Task: estimate the DFT (r2SCAN) result for L12 Mg3In(110) surface (Pm-3m).
Answer: surface energy γ 0.71 J m-2

Q: What does DFT (r2SCAN) give for ScTa3C4 (Pm-3m)?
A: The mean interband contribution to Im ε between 800 and 2500 nm is 10.3, the mean absorption cross section per unit volume of a small sphere in water at wavelengths from 700 to 1350 nm is 10.8 μm² per μm³ and the mean absorption cross section per unit volume of a small sphere in water at wavelengths from 400 to 700 nm is 16.6 μm² per μm³.

Q: What does hybrid DFT (HSE06) give for MgBe2O3 (R3m)?
A: The calculated energy gap is 6.47 eV.

Task: estimate the r²SCAN+rVV10 result for InGa3Sb4 (P-43m).
Answer: phononic thermal conductivity κph parallel to the crystallographic a axis at 300 K from the BTE at the r2SCAN level 17.40 W/m·K, lattice thermal conductivity along the b axis at 300 K (BTE, r2SCAN) 17.40 W/m·K, lattice thermal conductivity along the c axis at 300 K (BTE, r2SCAN) 17.40 W/m·K, phonon mean free path at 50% cumulative lattice thermal conductivity at 300 K (BTE, r2SCAN) 246.1 nm, average lattice thermal conductivity κL at 300 K without isotope scattering (Boltzmann transport equation, r2SCAN) 17.61 W/m·K and τ_4ph⁻¹/τ_tot⁻¹ for heat-carrying modes (r2SCAN-BTE, T = 300 K) 19.0 %

Task: estimate the DFT (r2SCAN) result for the (001) surface of WP (I41md).
Answer: surface energy γ 2.08 J m-2

Task: estimate the hybrid DFT (HSE06) result for Cd4SeS3 (P-43m).
Answer: calculated minimum direct band gap 1.94 eV

Q: What does Boltzmann equation in r²SCAN give for Sm2Pt2O7 (Fd-3m) (temperature: 300)?
A: The r2SCAN direction-averaged lattice thermal conductivity κL at 300 K is 16.3 W/m·K, the smallest eigenvalue of the κL tensor at 300 K (r2SCAN-BTE) is 16.31 W/m·K, the max/min LTC anisotropy at 300 K (DFT-r2SCAN + BTE) is 1.00, the mean fractional phonon linewidth at T = 300 K from r²SCAN Boltzmann transport calculations is 1.40 % and the relative coherence contribution to the lattice thermal conductivity at 300 K (BTE, r2SCAN) is 2.00 %.

Task: estimate the hybrid DFT (HSE06) result for WTeI (F-43m).
Answer: calculated energy gap 1.63 eV

Q: What does r²SCAN+rVV10 give for pyrargyrite silver thioantimonite?
A: The volume is 21.9 Å³ per atom.
Experiment gives it a volume of 21.91 Å³/atom (diffraction).

Task: estimate the DFT (r2SCAN) result for Rb20Ge5O4 (I222).
Answer: net magnetic moment μ 0.05 μ_B/atom

Q: What does DFT (r2SCAN) give for La2NiOs3 (R-3m)?
A: The volume is 18.6 Å³ per atom.

Task: estimate the anisotropic Eliashberg theory in r²SCAN result for CoNi4Zn2Si8 (I4/m) (spin-orbit: if heavy).
Answer: anisotropic Migdal–Eliashberg critical temperature Tc (r²SCAN, SOC-corrected where applicable) 1.2 K

Task: estimate the r²SCAN+rVV10 result for ZrSnS (P4/nmm).
Answer: D_calc 6.53 g/cm3, signed distance to the hull of all other phases (positive above) 204 meV atom⁻¹, cohesion energy 5.24 eV/atom and electronic density of states at the Fermi level N(EF) 0.25 per eV per atom

Task: estimate the r²SCAN+rVV10 result for Bi2HfO4S (P4/mmm).
Answer: net magnetic moment μ 0.00 μ_B/atom

Task: estimate the r²SCAN+rVV10 result for NaNbS2 (P63/mmc).
Answer: shear elastic modulus 56 GPa and Young's modulus E 139 GPa

Task: estimate the DFT (r2SCAN) result for LaDyNi3P3O (P4/nmm).
Answer: D_calc 7.18 g/cm3, signed distance to the hull of all other phases (positive above) 24 meV atom⁻¹ and electronic density of states at the Fermi level N(EF) 0.50 per eV per atom